Computed values

| Formula | Space group | System | measured | Theory | Remark | Atomic volume [A^3/atom] |
|---|---|---|---|---|---|---|
| BI₃ | P6₃/m, #176 | at 6 GPa | BI3 (P63/m) at ambient pressure: volume = 38.96 Å³/atom (diffraction) | r2SCAN+D3(BJ) | - | 29 |
| bcc Ta | - | - | volume = 18.01 Å³/atom (diffraction) | DFT (PBEsol) | - | 18 |
| ordered Sc₀.₆₂₅Ga₀.₃₇₅N | C222, #21 | - | - | hybrid DFT (HSE06) | - | 11 |
| TaWRuNi5 | Amm2 | - | - | r2SCAN+rVV10 | - | 12 |
| ordered PbS₀.₅Te₀.₅ | R3̄m, #166 | R-3m order with 25% unlike pairs | - | DFT (PBEsol) | - | 29 |
| C₈H₆S₂ | P2₁/c, #14 | -1.5% uniaxial strain along [001] | unstrained C8H6S2 (P21/c): volume = 11.85 Å³/atom (173 K, diffraction) | HSE06+D3 | - | 12 |
| Ag4SnSiS6 | Cm | - | - | PET-OMat-S (machine-learned potential) | - | 23 |
| tantalum zirconium titanium oxide (TaZrTi₂O₈) | P422, #89 | - | - | DFT (r2SCAN) | - | 10 |
| Ca2LaInS4 | P2/m | +1.2% biaxial strain in the (001) plane | - | SCAN+rVV10 | - | 26 |
| CdPb₄Se₃Te₂ | Cm, #8 | - | - | BEEF-vdW | - | 32 |
| MgZn₆S₆Se | R3m, #160 | at 1 GPa | - | hybrid DFT (HSE06) | - | 20 |
| hafnium ruthenium germanide (HfRuGe) | Pnma, #62 | +1% biaxial strain in the (100) plane | - | DFT (r2SCAN) | - | 17 |
| cesium mercury aluminum telluride (CsHg₂AlTe₄) | I222, #23 | - | - | PET-OMat-S (machine-learned potential) | - | 42 |
| silver tin antimonide (AgSn₂Sb) | R3̄m, #166 | -1% biaxial strain in the (0001) plane | - | DFT (PBEsol) | - | 25 |
| Ba₂IrPtIn₄ intermetallic | Amm2, #38 | +2% uniaxial strain along [010] | - | PET-OMat-S (machine-learned potential) | - | 28 |
| zirconium iridium silicide (ZrIr₂Si) | Cmcm, #63 | -2.25% biaxial strain in the (010) plane | - | DFT (PBEsol) | - | 15 |
| RuNb₃ intermetallic | P2₁/m, #11 | - | - | DFT (PBEsol) | doubtful: it relaxed to a cell whose proportions differ from the given one's by over 8% | 16 |
| C₁₂H₈AgN₅O₃ | C2, #5 | at 4.5 GPa | C12H8AgN5O3 (C2) at ambient pressure: volume = 11.46 Å³/atom (293 K, diffraction) | rVV10 | - | 9 |
| Nb₈Mn intermetallic | I4/mmm, #139 | - | - | r2SCAN+rVV10 | - | 17 |
| indium titanium tin oxide (In₃TiSn₂O₆) | C2/m, #12 | - | - | DFT (PBEsol) | - | 15 |
| ordered Zr₀.₅Ti₀.₅S | Pmma, #51 | - | - | SevenNet-l3i5 (machine-learned potential) | - | 16 |
| palladium telluride (PdTe₅) | C2/m, #12 | +2% biaxial strain in the (001) plane | - | DFT (PBEsol) | doubtful: it relaxed to a cell whose proportions differ from the given one's by over 8% | 28 |
| RuPd₃Ge₂Si₂ | P4mm, #99 | +1.5% biaxial strain in the (001) plane | - | MACE-MPA-0 (machine-learned potential) | - | 15 |
| CuGeO₃ | P2₁/c, #14 | +3% biaxial strain in the (001) plane | unstrained CuGeO3 (Pmma): volume = 11.98 Å³/atom (diffraction) | PET-OMAD-S (machine-learned potential) | - | 11 |
| Pb₂AuCuS₂F₂ | P4̄m2, #115 | - | - | DFT (r2SCAN) | - | 18 |
| Ca₃Ag₂Sn intermetallic | P4/mmm, #123 | - | - | DFT (r2SCAN) | - | 26 |
| MoCo2Ti | I4/mmm | at 10 GPa | - | PET-OMat-S (machine-learned potential) | - | 12 |
| C6H13ClN2 | Cmc21 | at 2 GPa | C6H13ClN2 (Cmc21) at ambient pressure: volume = 8.37 Å³/atom (120 K, diffraction) | r2SCAN+D3(BJ) | - | 7 |
| ordered Sb₂S₀.₅Se₀.₅Te₂ | R3m, #160 | - | - | r2SCAN+rVV10 | - | 30 |
| C₂₂H₁₂S₂ | P2₁, #4 | - | volume = 10.66 Å³/atom (293 K, diffraction) | SevenNet-0+D3(BJ) (machine-learned potential) | - | 10 |
| CsCl-type FeSi | - | -1.5% uniaxial strain along [001] | - | MS2 | - | 10 |
| Rh₄Co₅Ni intermetallic | P6̄m2, #187 | +2% uniaxial strain along [11-20] | - | DFT (PBEsol) | - | 12 |